DFT results

1. cubic zinc copper aluminum oxide ZnCuAl₄O₈ (space group F4̄3m, cubic), under 8 GPa pressure: LDA calculated VBM–CBM gap 0.00 eV
2. orthorhombic indium gallium aluminum arsenide InGa₄AlAs₆ (space group Pmm2, orthorhombic), at the lattice parameters of InGa₄AlP₆: r²SCAN median ħω of optical transitions 4.807 eV
3. ZrPt2In5 (space group I4/mmm): PET-OMat-S (machine-learned potential) (remark: without LO-TO splitting) highest Γ-point phonon frequency 158 cm⁻¹
4. Pt5Al (space group Cmmm): GGA-PBEsol shear modulus (VRH average) 86.51 GPa, Young's modulus E in the Hill approximation 233.9 GPa, νH 0.352, vL (polycrystal) 4.482 km s⁻¹, vt (polycrystal) 2.143 km s⁻¹, elastic-constant Debye temperature TD 292.7 K
5. orthorhombic intermetallic YTiCu₆ (space group Pmm2, orthorhombic): mBEEF DOS within ~0.2 eV of EF 0.598 states/eV per atom
6. rhombohedral In₄NSb₃ (space group R3m, rhombohedral): GAM DOS within ~0.2 eV of EF 0.185 states/eV per atom
7. monoclinic intermetallic LaNiAl (space group C2/m, monoclinic): SevenNet-l3i5 (machine-learned potential) bulk modulus B 59 GPa
8. C4H8I4Sn (space group P-421c), +0.5% biaxial strain in the (110) plane: rVV10 mean atomic volume 18.5 A^3/atom [expt.: unstrained C4H8I4Sn (P-421c): volume 19.25 Å³/atom (298 K, diffraction)]
9. orthorhombic intermetallic W₂CoIr (space group Pmma, orthorhombic), -2.25% biaxial strain in (010), no Poisson relaxation: GGA-PBEsol DOS within ~0.4 eV of EF 0.731 states/eV per atom, E_strain 37.14 meV per atom, ⟨σ∥⟩ (tension positive) -19.95 GPa
10. tetragonal ordered Pb₃Si₀.₅Ge₀.₅O (space group P4/mmm, tetragonal): GGA-PBEsol c44 15.12 GPa, νH 0.343, vL (polycrystal) 3.116 km s⁻¹, vt (polycrystal) 1.524 km s⁻¹, elastic-constant Debye temperature TD 177.0 K
11. tetragonal ordered YOI₀.₂₅Br₀.₇₅ (space group I4mm, tetragonal), at the lattice parameters of Np₄O₄IBr₃: MVS calculated VBM–CBM gap 4.88 eV
12. monoclinic H₈Zn₃P₂O₁₂ (space group P2₁/c, monoclinic): PBEsol+U mean atomic volume 8.4 A^3/atom [expt.: H8Zn3P2O12 (Pnma): volume 9.72 Å³/atom (diffraction)]
13. orthorhombic strontium lead tin oxide SrPbSnO₄ (space group Cmcm, orthorhombic): evGW0+BSE refractive index at 589 nm including excitonic effects 2.535
14. trigonal intermetallic CoAg₄Cu₃ (space group P3m1, trigonal): r²SCAN mean atomic volume 14.5 A^3/atom
15. tetragonal intermetallic Cu₅CoAl₄ (space group P4/mmm, tetragonal): PBEsol+DMFT max. long-lived d moment (PM state) 0.675 μ_B, instantaneous d-shell moment (maximum over sites) 1.491 μ_B, QP mass enhancement 1.621
16. rhombohedral ordered In₀.₁₂₅Ga₀.₃₇₅Al₀.₅Sb (space group R3m, rhombohedral): GGA-PBEsol formation enthalpy -0.10 eV atom⁻¹